Simulation summary

At the DFT-PBEsol level, Al2SbBi in R3m, rhombohedral shows a cell volume per atom of 30.5 Å³/atom.

According to rev-vdW-DF2, B3PAs2 in Imm2, orthorhombic (under biaxial strain of +2.4% in the (100) plane) has a cell volume per atom of 13.8 Å³/atom.

At the DFT-PBEsol level, shandite-type Ni3Sn2S2 (under biaxial strain of +1% in the (11-20) plane) shows a cell volume per atom of 16.0 Å³/atom. As measured, unstrained Ni3Sn2S2 (R-3m) has a volume of 16.25 Å³/atom (diffraction).

At the MS2 level, Bi in Im-3m shows a cell volume per atom of 29.8 Å³/atom. Experiment gives Bi (R-3m) a volume of 35.07 Å³/atom (78 K, diffraction).

At the DFT-PBE level, CsKHfF6 in P3m1, trigonal (under biaxial strain of +1.2% in the (0001) plane) shows a cell volume per atom of 19.1 Å³/atom.

At the DFT-PBEsol level, TaVO5 in C2/m, monoclinic shows a cell volume per atom of 16.9 Å³/atom. When TaVO5 (Pnma) is measured, the volume is 16.19 Å³/atom (diffraction).

According to DFT-PBE, GaAl3O6 in Cm, monoclinic (under biaxial strain of +1% in the (100) plane) has a cell volume per atom of 10.1 Å³/atom.

At the MACE-MPA-0 (machine-learned potential) level, WGeSiO6 in P2 (+1.5% uniaxial strain along [001]) shows a cell volume per atom of 17.6 Å³/atom.